Calculated properties

BaZrN2 in P4/nmm, start: r²SCAN | G₀W₀@r²SCAN | smallest direct energy gap from single-shot GW with r²SCAN orbitals and eigenvalues 2.22 eV | r2SCAN-based G0W0 direct–fundamental gap difference 0.00 eV [lab value: smallest direct gap = 1.99 eV (298 K, diffuse reflectance)]
MgCN₂ in R-3m, start: r²SCAN | G₀W₀@r²SCAN | smallest direct energy gap from single-shot GW with r²SCAN orbitals and eigenvalues 7.25 eV | r2SCAN-based G0W0 direct–fundamental gap difference 0.51 eV
Cs2TeI2Cl4 in I4/mmm, start: r²SCAN | G₀W₀@r²SCAN | smallest direct energy gap from single-shot GW with r²SCAN orbitals and eigenvalues 3.22 eV | r2SCAN-based G0W0 direct–fundamental gap difference 0.26 eV
Ca2MgN2 in Cmc21 | G₀W₀@r²SCAN | smallest direct energy gap from single-shot GW with r²SCAN orbitals and eigenvalues 2.86 eV | r2SCAN-based G0W0 direct–fundamental gap difference 0.00 eV